[DFT (PBEsol)] FeH4Na2 (Fmmm), spins parallel: volume = 9.3 Å³ per atom
[r2SCAN+rVV10] NiSb4Te7 (P-3m1): volume = 30.0 Å³ per atom
[PET-MAD-S 1.6 (machine-learned potential)] Ag2Au2BaSe8Sn2Sr (P2), -1% biaxial strain in the (001) plane: volume = 28.0 Å³ per atom
[DFT (r2SCAN)] Li2MgN2Zn (R3m): volume = 9.9 Å³ per atom
[DFT (PBEsol)] Mn (P6_3/mmc), at 10 GPa: volume = 10.1 Å³ per atom [experimental value: Mn (I-43m) at ambient pressure: volume 12.21 Å³/atom (298 K, diffraction)]
[DFT (PBEsol)] MgMnMo2O8 (P2), +0.5% biaxial strain in the (010) plane: volume = 10.9 Å³ per atom
[hybrid DFT (HSE06)] Ca4O10Ti3 (I4/mmm): volume = 11.8 Å³ per atom
[PET-MAD-S 1.6 (machine-learned potential)] Pb4Se5Sn (R-3m): volume = 29.2 Å³ per atom